Nb3Se4 (P63/m): calculated and measured properties

Lattice constant a: calculated: DFT (r2SCAN) 10.12 Å; DFT (PBEsol) 9.993 Å | experiment: 10.007 Å (diffraction); 10.012 Å (Nb3Te4 type)
Superconducting temperature: calculated: r2SCAN, by McMillan's formula 5.1 K; DFT (r2SCAN) 4.6 K; r2SCAN, by Allen and Dynes formula 5.3 K | experiment: 2 K (Nb3Te4 type); 2.31 K
Volume: calculated: vdW-DF 23.34 Å³/atom; vdW-DF-cx 21.73 Å³/atom; r2SCAN+rVV10 21.69 Å³/atom; DFT-LDA 20.71 Å³/atom; PET-MAD-S 1.6 (machine-learned potential) 22.11 Å³/atom; r2SCAN+SOC 22.02 Å³/atom; r2SCAN+D4 21.78 Å³/atom; DFT (PBEsol) 21.16 Å³/atom; PET-OMat-S (machine-learned potential) 22.36 Å³/atom; hybrid DFT (HSE06) 21.58 Å³/atom; DFT (r2SCAN) 22.02 Å³/atom; GFN1-xTB (tight binding) 20.36 Å³/atom | experiment: 21.48 Å³/atom (diffraction)
Lattice constant c: calculated: DFT (PBEsol) 3.427 Å; DFT (r2SCAN) 3.475 Å | experiment: 3.467 Å (diffraction)
Band gap: calculated: r2SCAN+rVV10 0.00 eV; vdW-DF-cx 0.00 eV; DFT (r2SCAN) 0.00 eV; MS0 0.00 eV; optB88-vdW 0.00 eV; DFT (PBEsol) 0.00 eV; r2SCAN+D4 0.00 eV; hybrid DFT (HSE06) 0.00 eV; MN15-L 0.00 eV; WC 0.00 eV; vdW-DF 0.00 eV; r2SCAN+SOC 0.00 eV; DFT-LDA 0.00 eV; GFN1-xTB (tight binding) 0.00 eV | experiment: 0 eV (a metal, no gap)